DFT results

MnAl2TiO6 (space group R3, no. 146), (0001) biaxial strain, ε = +1%
functional: LC-ωPBE
remark: not the ground state
maximum local spin moment: 4.330 Bohr magnetons

La4Ti3O12 (space group R-3, no. 148), [11-20]–[1-100] shear strain: +5.4%
functional: PBEsol
average electron effective mass: 1.39 m0

C8H10P2 (space group P2_1/c, no. 14)
functional: r²SCAN+D3(BJ)
remark: doubtful
average electron effective mass: 1.81 m0

Rb2TeO2F4 (space group I4/m, no. 87)
functional: r²SCAN
cell volume per atom: 18.9 A^3/atom

PbBPO5 (space group P3221)
functional: LDA
cell volume per atom: 11.5 A^3/atom
experiment: volume = 11.55 Å³/atom (diffraction)

KNa2P (space group R3m)
functional: r²SCAN
ΔEf: -0.39 eV/atom

TbPdC2 (space group Amm2)
functional: PBEsol+SOC
net spin moment: 1.43 μB per atom

Zr4CrN5 (space group R-3m)
functional: r²SCAN
D(E) averaged from about 0.2 eV below to about 0.2 eV above EF: 0.299 states/eV per atom
DOS spin polarization near EF: -11.83 %
maximum local spin moment: 2.576 Bohr magnetons